Simulation summary

r²SCAN run on AlSb in R-3m, at p = 8 GPa finished: density = 6.087 g/cc, ΔV/V = -10.16 %; vs experiment: AlSb (F-43m) at ambient pressure: density = 4.26 g/cm³ (300 K)
PBEsol run on KVOTe in Pmm2 finished: density = 3.830 g/cc, ⟨dNN⟩ = 2.285 Å, lattice constant a = 3.364 Å, b lattice parameter = 4.896 Å, c-axis length = 6.151 Å, mean distance between the tellurium site and the 2 closest atoms = 2.697 Å
r²SCAN run on BiPb2TaO6 in Pmm2 finished: density = 8.843 g/cc, ⟨dNN⟩ = 2.087 Å, lattice constant a = 3.921 Å, b lattice parameter = 7.962 Å, c-axis length = 5.415 Å, mean distance between the bismuth site and the 6 closest atoms = 2.430 Å
PBE run on KMnO2 in I-42d finished: density = 3.469 g/cc, ⟨dNN⟩ = 2.108 Å, lattice constant a = 5.957 Å, c-axis length = 6.800 Å, mean distance between the manganese site and the 4 closest atoms = 1.875 Å
r²SCAN run on PbSrSn2O6 in Fm-3m finished: density = 7.713 g/cc, ⟨dNN⟩ = 2.206 Å, lattice constant a = 8.148 Å, mean distance between the lead site and the 12 closest atoms = 2.881 Å
PBE run on InAg7O4 in P2/m finished: density = 6.738 g/cc, ⟨dNN⟩ = 2.113 Å, lattice constant a = 4.921 Å, b lattice parameter = 6.416 Å, c-axis length = 7.357 Å, interaxial angle β in the conventional cell = 97.74 deg
LDA run on NaAu2Ag2P4 in P-3m1 finished: density = 7.014 g/cc, ⟨dNN⟩ = 2.382 Å, lattice constant a = 4.064 Å, c-axis length = 12.52 Å, mean distance between the silver site and the 4 closest atoms = 2.462 Å
PBEsol run on InGaAl2O6 in R32, R32 order with 100% unlike pairs finished: density = 5.608 g/cc, ⟨dNN⟩ = 1.933 Å, lattice constant a = 5.047 Å, c-axis length = 26.94 Å
PBE run on CaZrGa2Si2 in Imm2 finished: density = 4.739 g/cc, ⟨dNN⟩ = 2.567 Å, lattice constant a = 3.987 Å, b lattice parameter = 4.062 Å, c-axis length = 14.15 Å, average distance from the Ga site to its first coordination shell = 2.327 Å
PBE run on GeC7 in P-43m, (001) in-plane biaxial strain of -1% finished: density = 4.562 g/cc, ⟨dNN⟩ = 1.646 Å, min. Ge–1NN distance = 1.817 Å, longest Ge–X distance (X = first-shell neighbor) = 1.817 Å, perpendicular strain ε⊥ along the (001) normal = 0.429 %
PBEsol run on antiperovskite Mn3AlN in Pm-3m finished: density = 6.556 g/cc, ⟨dNN⟩ = 2.022 Å, lattice constant a = 3.735 Å, mean distance between the manganese site and the 2 closest atoms = 1.868 Å; vs experiment: a = 3.854 Å (polycrystal, 298 K, XRD)
PBEsol run on Li4CoZnIn2 in R3m finished: density = 5.214 g/cc, ⟨dNN⟩ = 2.639 Å, lattice constant a = 4.401 Å, c-axis length = 21.75 Å, mean distance between the zinc site and the 14 closest atoms = 2.907 Å
PBE run on Sr4SbNbS8 in C2/m finished: density = 3.668 g/cc, ⟨dNN⟩ = 2.630 Å, lattice constant a = 15.85 Å, b lattice parameter = 5.027 Å, c-axis length = 9.854 Å, interaxial angle β in the conventional cell = 108.7 deg
PBE run on HfZr2GeO8 in P2/m finished: density = 6.382 g/cc, ⟨dNN⟩ = 2.021 Å, lattice constant a = 4.784 Å, b lattice parameter = 3.188 Å, c-axis length = 9.581 Å, interaxial angle β in the conventional cell = 91.03 deg
PBE run on ordered LiTa0.5Nb0.5O3 in R3, R3-type order, 75% pairs of dissimilar atoms finished: density = 5.118 g/cc, ⟨dNN⟩ = 1.938 Å
r²SCAN run on In3NP2 in P3m1 finished: density = 5.246 g/cc, ⟨dNN⟩ = 2.362 Å, lattice constant a = 3.963 Å, c-axis length = 9.782 Å, mean distance between the phosphorus site and the 4 closest atoms = 2.503 Å
PBE run on half-Heusler HfPtSn finished: density = 12.55 g/cc, ⟨dNN⟩ = 2.766 Å, lattice constant a = 6.387 Å, mean distance between the hafnium site and the 4 closest atoms = 2.766 Å; vs experiment: a = 6.31 Å (diffraction)
r²SCAN run on CdZn2SnSe2Te2 in Cmm2 finished: density = 5.407 g/cc, ⟨dNN⟩ = 2.624 Å, lattice constant a = 8.448 Å, b lattice parameter = 9.720 Å, c-axis length = 5.797 Å, mean distance between the tin site and the 4 closest atoms = 2.941 Å
PBEsol run on PdNiAuZn in P4/nmm finished: density = 12.91 g/cc, ⟨dNN⟩ = 2.596 Å
rev-vdW-DF2 run on As4NI in P3m1 finished: density = 5.704 g/cc, ⟨dNN⟩ = 2.506 Å, lattice constant a = 3.519 Å, c-axis length = 23.93 Å, average distance from the As site to its first coordination shell = 2.512 Å
PBE run on Cs3Ag2Cl5 in P4/mmm finished: density = 4.470 g/cc, ⟨dNN⟩ = 3.310 Å, lattice constant a = 3.841 Å, c-axis length = 19.93 Å, mean distance between the silver site and the 8 closest atoms = 3.187 Å
LDA run on MnAl in Pm-3m finished: density = 5.674 g/cc, ⟨dNN⟩ = 2.497 Å, lattice constant a = 2.883 Å, mean distance between the aluminum site and the 8 closest atoms = 2.497 Å; vs experiment: a = 2.98 Å (CsCl type); MnAl (τ (L1_0), P4/mmm): density = 5.2 g/cm³
PBEsol run on Pb2FeNbO6 in Fm-3m, spins alternating (111) planes finished: density = 8.670 g/cc, ⟨dNN⟩ = 2.148 Å; vs experiment: PbNb0.5Fe0.5O3 (alloy, rhombohedral perovskite, R3m): density = 8.47 g/cm³ (ceramic, 298 K, X-ray density, X-ray diffraction)
PBEsol run on pyrite-type CdSe2 in Pa-3 finished: density = 6.201 g/cc, ⟨dNN⟩ = 2.519 Å, lattice constant a = 6.616 Å, average distance from the Se site to its first coordination shell = 2.381 Å; vs experiment: a = 6.615 Å (pyrite type, high-pressure phase)